optB88-vdW run on CdO (space group Fm-3m) (remark: without LO-TO splitting) finished: top optical phonon = 247 cm-1; vs experimental value: highest zone-centre phonon 262 cm⁻¹ (rocksalt, infrared measurements)
RPBE run on CdI2-type MgI2 (space group P-3m1) (remark: it relaxed far from the starting structure) finished: energy of formation = -1.05 eV/atom; vs experimental value: formation enthalpy -86.8 kcal/mol (298 K)
AM05 run on UO (space group Fm-3m) finished: net moment = 0.90 μB/atom
HSE06+D3 run on orthorhombic Ir2S3 (diiridium trisulfide) (space group Pbcn, No. 60) finished: calculated least direct gap = 1.87 eV
r2SCAN meta-GGA run on rutile magnesium difluoride (space group P42/mnm, No. 136) finished: energy of formation = -3.86 eV/atom; vs experimental value: formation enthalpy -1124 kJ/mol (quoted CODATA key value)
vdW-DF3-opt2 run on orthorhombic stannous sulfide (space group Pnma, No. 62) finished: volume = 24.4 Å³/atom; vs experimental value: volume 24.54 Å³/atom (diffraction)
r2SCAN meta-GGA run on rocksalt rubidium fluoride (space group Fm-3m, No. 225) finished: volume = 22.4 Å³/atom; vs experimental value: volume 22.43 Å³/atom (diffraction)
BLYP run on Na2Mg(CO3)2 (space group R-3) finished: lattice constant a = 5.010 Å, lattice constant c = 16.849 Å; vs experimental value: a = 4.939, c = 16.382 Å (single crystal, synchrotron single-crystal XRD)
HSE06 hybrid DFT run on Pd2Al (space group Pnma) finished: energy of formation = -0.98 eV/atom
LAK run on alpha-calcium tetraborate finished: volume = 9.9 Å³/atom
r²SCAN+D3 run on copper(II) aluminate spinel finished: energy of formation = -2.54 eV/atom; vs experimental value: formation enthalpy -1824 kJ/mol, or -2.701 eV/atom (powder, DSC of the reaction with CO)
MACE-MPA-0 (a learned potential that was trained on PBE), at its own relaxed structure and not DFT's run on cubic titanium(IV) bromide finished: energy of formation = -1.23 eV/atom; vs experimental value: formation enthalpy -616.5 kJ/mol (powder, 298.15 K, calorimetry of the direct reaction of titanium with bromine)